Computed values

When AgP2VS6 (P2/c) is measured, the volume is 20.47 Å³/atom (diffraction). rev-vdW-DF2 gives AgP2VS6 (P2/c) a cell volume per atom of 20.0 Å³/atom.
PBEsol predicts that Mo3IrN (Pm-3m) has an incompressibility of 326 GPa.
HSE06 gives TiNbMo2O6 (R3) (on the lattice of TiVMo2O6) a maximum local spin moment of 1.894 μB.
BEEF-vdW gives Sc3GaO (Pmmm) (remark: doubtful: it includes the strain energy of another functional's geometry) a formation energy per atom of -1.44 eV per atom.